Calculated properties

Formula	Symmetry	System	measured	Method	Result
Hf₂Zr₂Al₂C₅	Cm	iron incorporated on the aluminum sublattice (FeAl) (4-fold site), 1-in-6 replacement	-	r²SCAN	lattice parameter a 5.844 Å; b lattice parameter 3.374 Å; c 14.84 Å; average of the 4 shortest interatomic distances from the doping site 1.960 Å; per-atom volume change ΔV/V0 -1.235 %
MgGa₂SnN₄	Pm	carbon incorporated on the nitrogen sublattice (CN) (next to 3 Ga and 1 Mg), 1-in-16 replacement	-	HSE	lattice parameter a 5.321 Å; b lattice parameter 3.314 Å; c 5.762 Å; average of the 4 shortest interatomic distances from the doping site 2.073 Å; per-atom volume change ΔV/V0 1.000 %
MgMnO₂	C2/m	-	-	r²SCAN	lattice parameter a 5.238 Å; b lattice parameter 3.053 Å; c 5.330 Å
CrPt₅	Amm2	-	-	GGA-PBEsol	lattice parameter a 4.538 Å; b lattice parameter 8.199 Å; c 4.733 Å
Hf₈Al	I4/mmm	-	-	r²SCAN	lattice parameter a 9.441 Å; c 4.323 Å; crystal density 12.54 g/cc; ⟨dNN⟩ 3.090 Å; shortest interatomic contact 3.086 Å
Ti₂IrRhNi₂Al₂	P4̄m2	hafnium incorporated on the titanium sublattice (HfTi), 1-in-8 replacement	-	r²SCAN	lattice parameter a 4.256 Å; c 6.011 Å; average of the 8 shortest interatomic distances from the doping site 2.671 Å; per-atom volume change ΔV/V0 1.273 %
GaAl₅N₄P₂	P3m1	germanium incorporated on the phosphorus sublattice (GeP) (next to 4 Al), 1-in-8 replacement	-	r²SCAN	lattice parameter a 3.327 Å; c 16.69 Å; average of the 4 shortest interatomic distances from the doping site 2.334 Å; per-atom volume change ΔV/V0 0.155 %
BaIrO₃ (barium iridium trioxide)	C2/c	scandium incorporated on the barium sublattice (ScBa) (10-fold site), 1-in-6 replacement	-	r²SCAN	lattice parameter a 5.746 Å; b lattice parameter 9.895 Å; c 14.09 Å; average of the 10 shortest interatomic distances from the doping site 2.551 Å; per-atom volume change ΔV/V0 -2.367 %
ordered Ga₀.₅Al₀.₅Bi	R3m	-	-	r²SCAN	lattice parameter a 4.500 Å; c 22.02 Å
RbHg₂InTe₄	I222	-	-	HSE	lattice parameter a 7.384 Å; b lattice parameter 9.083 Å; c 9.718 Å; crystal density 5.666 g/cc; ⟨dNN⟩ 2.831 Å; shortest interatomic contact 2.653 Å
EuGa₄	I4/mmm	-	a = 4.407, c = 10.635 Å	GGA-PBEsol	lattice parameter a 4.332 Å; c 10.44 Å
Fe₃Ge	Fm3̄m	silver incorporated on the iron sublattice (AgFe) (next to 8 Fe), 1-in-24 replacement	-	GGA-PBEsol	lattice parameter a 5.665 Å; average of the 8 shortest interatomic distances from the doping site 2.498 Å; per-atom volume change ΔV/V0 1.774 %